Simulation summary

C in Fd-3m; PBEsol; longitudinal speed of sound in a polycrystal: 18.03 km/s; transverse speed of sound in a polycrystal: 12.19 km/s; elastic Debye temperature: 2226 K; vs experiment: longitudinal speed of sound = 18 km/s (diamond, 293 K), transverse speed of sound = 12.31 km/s (cubic, 298 K, quasi-isotropic), Debye temperature = 2230 K (compiled low-temperature limit)
Nb4Rh4Sn3Sb in P-43m; PBEsol; longitudinal speed of sound in a polycrystal: 5.340 km/s; transverse speed of sound in a polycrystal: 2.663 km/s; elastic Debye temperature: 332.2 K
Cu7 Ga1 in Fm-3m; PET-OMat-S (machine-learned potential); longitudinal speed of sound in a polycrystal: 4.699 km/s; transverse speed of sound in a polycrystal: 2.267 km/s; elastic Debye temperature: 329.7 K
Ba1 O6 Sr5 in P-62m; PBEsol; longitudinal speed of sound in a polycrystal: 5.157 km/s; transverse speed of sound in a polycrystal: 2.835 km/s; elastic Debye temperature: 365.3 K
Y10ZnIn in I4/mmm; PBEsol; longitudinal speed of sound in a polycrystal: 3.904 km/s; transverse speed of sound in a polycrystal: 2.190 km/s; elastic Debye temperature: 236.9 K
Ag1 Al3 Pd3 in Imm2; PBEsol; longitudinal speed of sound in a polycrystal: 4.793 km/s; transverse speed of sound in a polycrystal: 2.104 km/s; elastic Debye temperature: 287.6 K
La5 Si1 in Cmmm; PBEsol; longitudinal speed of sound in a polycrystal: 3.145 km/s; transverse speed of sound in a polycrystal: 1.763 km/s; elastic Debye temperature: 189.2 K
Ba1 Se2 Sr5 Te4 in C2/m; PBEsol; longitudinal speed of sound in a polycrystal: 3.706 km/s; transverse speed of sound in a polycrystal: 2.148 km/s; elastic Debye temperature: 217.4 K
Fr4 Na4 Se3 Te1 in I4mm; PBEsol; longitudinal speed of sound in a polycrystal: 2.405 km/s; transverse speed of sound in a polycrystal: 1.310 km/s; elastic Debye temperature: 132.7 K
Au3 Ni1 Sr2 Zn4 in Amm2; PBEsol; longitudinal speed of sound in a polycrystal: 3.357 km/s; transverse speed of sound in a polycrystal: 1.439 km/s; elastic Debye temperature: 178.8 K
Fe2 O7 Sb2 in C2/m; r²SCAN (remark: not the ground state); longitudinal speed of sound in a polycrystal: 4.835 km/s; transverse speed of sound in a polycrystal: 2.269 km/s; elastic Debye temperature: 315.6 K
Mg2CdZnSe2S2 in Amm2; PBEsol; longitudinal speed of sound in a polycrystal: 4.571 km/s; transverse speed of sound in a polycrystal: 2.188 km/s; elastic Debye temperature: 254.4 K
galena (PbS) in Fm-3m; r²SCAN; longitudinal speed of sound in a polycrystal: 3.685 km/s; transverse speed of sound in a polycrystal: 2.082 km/s; elastic Debye temperature: 230.8 K; vs experiment: longitudinal speed of sound = 3460 m/s (NaCl type), transverse speed of sound = 1900 m/s (300 K, ultrasonic pulse-echo), Debye temperature = 228 K
H6 La1 Na1 Ru1 in F-43m; PET-OMAD-S (machine-learned potential); longitudinal speed of sound in a polycrystal: 4.388 km/s; transverse speed of sound in a polycrystal: 2.356 km/s; elastic Debye temperature: 356.6 K
Co9 Mo2 V1 in P-3m1; PBEsol; longitudinal speed of sound in a polycrystal: 7.174 km/s; transverse speed of sound in a polycrystal: 4.074 km/s; elastic Debye temperature: 608.5 K
Ba2 Ga1 O6 Ta1 in Fm-3m; MACE-MPA-0 (machine-learned potential); longitudinal speed of sound in a polycrystal: 5.734 km/s; transverse speed of sound in a polycrystal: 3.209 km/s; elastic Debye temperature: 445.9 K